DFT results

| crystal | space group | functional | volume [A^3/atom] | measured |
|---|---|---|---|---|
| orthorhombic Sb2CO5 | Imm2, No. 44 | DFT-LDA | 13 | - |
| Ag | Fm-3m | GGA-PBEsol | 17 | volume 16.87 Å³/atom (diffraction) |